Compound; Space group; System; Theory; Result; lab value
TaNaAs2; R-3m; -; BLYP; computed energy band gap 0.00 eV; -
AlB2N3; I-4m2; +1% biaxial strain in the (100) plane; DFT-PBEsol; volume 7.4 Å^3/atom; -
calcite-type LuBO3; -; -; DFT-PBEsol; "lattice parameter a 4.921 Å; lattice parameter c 16.08 Å; calculated density 6.908 g/cc; ⟨dNN⟩ 1.553 Å"; "a = 4.915, c = 16.212 Å (calcite); LuBO3 (phase not stated): density = 6.9 g/cm³"
TiO; P63/mmc; -; DFT-PBEsol; elastic-constant Debye temperature TD 873.8 K; TiO (phase not stated): Debye temperature = 410 K
fluorite-type LaH2; Fm-3m; under biaxial strain of +1% in the (001) plane; DFT-PBEsol; intrinsic resistivity at 300 K 16.6 uOhm cm; unstrained LaH2 (Fm-3m): resistivity = 30 μΩ cm (295 K)
NbZr3C4; Pm-3m; -; DFT-PBEsol; "isotropic shear modulus μ (Hill approximation) 186.7 GPa; E_Hill 450.9 GPa; highest phonon frequency at q = 0 for the cell used in the calculation 562.0 cm⁻¹; E_mix (ref. ZrC and NbC, both Fm-3m) -0.508 meV atom⁻¹; Poisson's ratio (Voigt–Reuss–Hill average) 0.207; isotropic aggregate VP 8.484 km s⁻¹"; -
AlGa2NAs2; I-4m2; under biaxial strain of +1% in the (001) plane; DFT-PBEsol; "lattice parameter a 3.781 Å; lattice parameter c 15.60 Å; calculated density 4.920 g/cc; ⟨dNN⟩ 2.255 Å; shortest center-to-vertex distance in the Al coordination polyhedron 2.405 Å; maximum first-shell bond length around aluminum 2.405 Å"; -
HfC; Fm-3m; at the lattice parameters of TiC; RPBE+SOC; density of states within about 0.2 eV of the Fermi energy 0.111 states/eV per atom; -